Cs2Cd2BrCl5 (Cm) | DFT-LDA | effective mass of electrons: 0.38 mₑ
ScIrCoIn (#216) | r²SCAN | DOS within ~0.2 eV of E_F: 0.362 states/eV per atom | avg. Fermi velocity v_F: 2.865 10⁵ m/s
La3AuS6 (#2) | GGA-PBEsol | cell volume per atom: 24.8 Å^3/atom
Na2La4Ta2S11O (#1), at 3 GPa | revPBE0 | calculated smallest direct gap: 3.090 eV
HfTiNbCu (#99), on the lattice of HfTiNbAu | r²SCAN | basal-plane resistivity scaling figure of merit (ρ_0λ): 6.728 10⁻¹⁶ Ω m² | ρλ product along [001]: 12.38 10⁻¹⁶ Ω m²
LaZn2GaAl (#44) | r²SCAN | DOS within ~0.2 eV of E_F: 0.277 states/eV per atom | Drude plasma energy ħω_p averaged over directions: 4.575 eV | orientation-averaged ρλ product: 18.34 10⁻¹⁶ Ω m²
Mg4SeTe3 (#115) | HSE | calculated smallest direct gap: 3.026 eV
TaPt3 (#123) | PET-MAD-S 1.6 (machine-learned potential) | ΔH_f: -0.44 eV atom⁻¹
MgLiVO4 (Cmcm) | LDA+U | cell volume per atom: 10.4 Å^3/atom; vs lab value: volume 10.80 Å³/atom (293 K, diffraction)
NiZrO3 (#148) | rigid-ion Morse (force field) | cell volume per atom: 11.8 Å^3/atom
Sb4AlNAs4 (#82), -0.5% uniaxial strain along [110] | PET-OMAD-S (machine-learned potential) (remark: doubtful: the cells may differ in a second way, such as a distortion that only some of them made, so their differences needn't come from the stated change) | cell volume per atom: 23.8 Å^3/atom
Cd2Mg3S2Te3 (#160), +2% biaxial strain in the (0001) plane, other dimensions held | HSE | calculated smallest direct gap: 1.497 eV | strain energy per atom: 7.147 meV atom⁻¹ | mean in-plane stress σ_∥ (positive = tensile): 1.831 GPa